Calculations on the (010) surface plane of GaAuS2 [Cc, monoclinic] (16.8 Å film) with DFT-HSE06 yield a calculated lowest direct bandgap of 2.582 eV.

Calculations on the (11-20) surface plane of ScLuLa2O6 [P3m1, trigonal] (5.6 Å film) with r²SCAN+rVV10 yield a calculated lowest direct bandgap of 3.060 eV.

Calculations on an atomically thin sheet of WSSe [Pnma, orthorhombic] (2 layers) with HSE06+D3(BJ) yield a calculated lowest direct bandgap of 2.130 eV and a reciprocal of the direction-averaged inverse hole effective mass of 0.969 m₀. In experiments on WSSe (alloy, P63/mmc), the optical gap is 1.77 eV (1 layer, micro-photoluminescence peak).

Calculations on the (11-20) surface of Sr2TeBr2 [P-3m1] (7.1 Å film) with DFT-HSE06 yield a calculated lowest direct bandgap of 3.072 eV.

Calculations on the (010) surface plane of LiCNS [Pnma, orthorhombic] (9.1 Å film) with PBEsol+D3(BJ) yield a calculated lowest direct bandgap of 3.990 eV.

With DFT-HSE06, we obtain for the (100) surface plane of cadmium metastannate [Pnma, orthorhombic] (5.6 Å film) a calculated lowest direct bandgap of 2.505 eV. When bulk CdSnO3 (Pnma) is measured, the band gap is 3.0 eV (powder).

With MS1, we obtain for TlTaF6 [R-3m] a calculated lowest direct bandgap of 5.365 eV.

With DFT-HSE06, we obtain for the (010) surface plane of Ba2SiO2S2 [P21/m, monoclinic] (15.1 Å film) a calculated lowest direct bandgap of 4.407 eV.

With HSEsol+SOC, we obtain for the (100) surface of Ag2AuVS4 [I-42m] (8.3 Å film) a calculated lowest direct bandgap of 0.787 eV.

Calculations on the (11-20) surface plane of SnYCsCl6 [P312, trigonal] (14.3 Å film) with DFT-HSE06 yield a calculated lowest direct bandgap of 4.607 eV.

Calculations on the (010) surface plane of InZnCsP2 [C2/m, monoclinic] (8.3 Å film) with DFT-HSE06 yield a calculated lowest direct bandgap of 1.316 eV.

Calculations on the (11-20) surface plane of HgCdBeS3 [P3m1, trigonal] (5.8 Å film) with DFT-HSE06 yield a calculated lowest direct bandgap of 2.730 eV.

Calculations on the (001) surface plane of potassium chloroaurate [P21/c, monoclinic] (6.0 Å film) with DFT-r2SCAN yield a calculated lowest direct bandgap of 1.876 eV.

With HSE12, we obtain for a (001) film of CsLiPbSe2 (about 10 Å thick (on the ordered crystal's own axes)) a calculated lowest direct bandgap of 2.528 eV.

With HISS+SOC, we obtain for distrontium cerium oxide [Pbam, orthorhombic] a calculated lowest direct bandgap of 4.962 eV.

Calculations on the (100) surface plane of BiCaO2I [I4mm, tetragonal] (8.0 Å film) with optB86b-vdW yield a calculated lowest direct bandgap of 2.226 eV.